Simulation summary

ScNiAs in F-43m
functional: MACE-MPA-0 (machine-learned potential)
volume per atom: 16 A^3/atom

disodium oxide in Fm-3m
functional: DFT-LDA
volume per atom: 13 A^3/atom
lab value: volume 14.25 Å³/atom (diffraction)

ordered InP₀.₂₅Sb₀.₇₅ in Pmm2
functional: DFT (PBEsol)
longest Sb–X distance (X = first-shell neighbor): 2.845 Å

ordered Ga₀.₈Al₀.₂P in I-4m2
functional: GFN1-xTB (tight binding)
bulk modulus B_0: 69 GPa

YMnGa in P4/nmm
functional: r2SCAN meta-GGA
average DOS within approximately ±0.2 eV of the Fermi level: 0.638 states/eV per atom
spin polarization around the Fermi energy: -1.37 %
maximum local spin moment: 3.375 μB

HfTa₂N₃ in P-3m1
functional: DFT (PBEsol)
volume per atom: 11 A^3/atom

ZrTi3Se8 in P-4m2, +2% biaxial strain in the (100) plane
functional: DFT (PBEsol)
average DOS within approximately ±0.4 eV of the Fermi level: 0.411 states/eV per atom
total energy per atom referenced to zero strain: 6.034 meV per atom
avg. in-plane stress (+ = tension): 2.115 GPa

SnVGe2 in P-4m2
functional: HSE06 hybrid DFT
net spin moment: 0.2 μB per atom

GaBP₂ in P-3m1, fixed AlBP₂ cell
functional: optB88-vdW
average DOS within approximately ±0.2 eV of the Fermi level: 0.296 states/eV per atom

Hf₄CoCu in C2/m
functional: MACE-MPA-0 (machine-learned potential)
frequency of the lowest Γ-point optical mode (negative values denote imaginary frequencies): -40.16 cm⁻¹

ordered In₀.₇₅Ga₀.₂₅P in P3m1, under uniaxial strain of +2% in the [1-100] direction, other dimensions fixed
functional: HSE06@PBE
calculated smallest direct gap: 0.974 eV
lab value: In0.75Ga0.25P (P63mc): band gap 1.6 eV (nanostructure, 10 K, photoluminescence assigned to band-to-band emission)

Y2CoO4 in Cmce
functional: r2SCAN meta-GGA
maximum local spin moment: 2.540 μB

Fe₂ZrSi₂ in I4/mmm
functional: DFT (PBEsol)
average DOS within approximately ±0.2 eV of the Fermi level: 0.759 states/eV per atom
ħω_p (directional average): 4.161 eV
in-plane Drude plasma frequency: 3.721 eV
unscreened plasma frequency along c: 4.924 eV
direction-averaged ρλ: 11.11 10⁻¹⁶ Ω m²
resistivity–mean free path product in the basal plane: 12.34 10⁻¹⁶ Ω m²

TiSn₄S₉Se in P3m1
functional: DFT-LDA
volume per atom: 21 A^3/atom

ordered Sn₀.₅Ge₀.₅O₂ in Cmmm, +2% axial strain in the [001] direction
functional: DFT (PBE)
total energy per atom referenced to zero strain: 3.920 meV per atom
axial stress under uniaxial loading (tensile positive): 5.644 GPa

In₂GaAs₂Sb in P3m1, fixed In₂GaP₂Sb cell
functional: r2SCAN+rVV10
average DOS within approximately ±0.2 eV of the Fermi level: 0.041 states/eV per atom

SnMgO2 in P4mm
functional: PBE+D3(BJ)
volume per atom: 17 A^3/atom

ordered Sn₀.₁Si₀.₉ in I-4m2, +1% axial strain in the [001] direction
functional: DFT (PBEsol)
length of lattice vector a: 3.907 Å
lattice parameter c: 28.03 Å
density: 2.884 g/cm3
⟨d_NN⟩: 2.387 Å
minimum first-shell distance around Si: 2.363 Å
longest Si–X distance (X = first-shell neighbor): 2.541 Å

hexagonal La2O2S in P-3m1, +2.4% biaxial strain in the (11-20) plane, other dimensions held
functional: optB88-vdW
calculated E_g: 2.8 eV

MnCoP in Pnma
functional: DFT (PBEsol)
volume per atom: 11 A^3/atom
lab value: volume 11.63 Å³/atom (diffraction)

Ta5MoC3N3 in P3m1, -1% uniaxial strain along [11-20]
functional: DFT-LDA
volume per atom: 10 A^3/atom

Na₄MnN₂S in P4/mmm
functional: r2SCAN meta-GGA
enthalpy of formation: -0.4 eV per atom

Ba₃GeS₄ in Pm-3m
functional: DFT (PBEsol)
remark: without LO-TO splitting
highest-frequency Γ mode without LO–TO splitting: 213 cm⁻¹

In2SeS in P-6m2
functional: revPBE+D3(BJ)
electron effective mass m*: 0.10 m0

TiTaRu₂ in Fm-3m
functional: revPBE
remark: doubtful
average DOS within approximately ±0.2 eV of the Fermi level: 0.869 states/eV per atom

simple cubic bismuth in Pm-3m
functional: PET-MAD-S 1.6 (machine-learned potential)
Voigt–Reuss–Hill shear modulus: 23.25 GPa
Young's modulus (Voigt–Reuss–Hill average): 59.81 GPa
single-crystal elastic constant C11: 119.5 GPa
single-crystal elastic constant C12: 10.27 GPa
single-crystal elastic constant C44: 12.00 GPa
lab value: Bi (R-3m): shear modulus 12 GPa, Young's modulus 31.38 GPa

Hg2SnSe2Te in P3m1, at 1.5 GPa
functional: DFT (PBE)
length of lattice vector a: 4.200 Å
density: 8.572 g/cm3
⟨d_NN⟩: 2.925 Å
average Hg-site bond length (6 nearest neighbors): 2.953 Å

TiSiC₂ in R3m, -1% axial strain in the [0001] direction
functional: DFT (PBE)
remark: without LO-TO splitting
highest-frequency Γ mode without LO–TO splitting: 750 cm⁻¹

HfSn₃O₈ in Pmmm
functional: PET-MAD-S 1.6 (machine-learned potential)
volume per atom: 12 A^3/atom

La2ScTiO6 in P4/mmm
functional: DFT (PBEsol)
remark: doubtful: it includes the strain energy of another functional's geometry
enthalpy of formation: -3.5 eV per atom

Sn in Pm-3m
functional: DFT (PBE)
volume per atom: 29 A^3/atom
lab value: Sn (I41/amd): volume 27.05 Å³/atom (diffraction)

ZrAlInC in P-6m2
functional: LAK
calculated E_g: 0.0 eV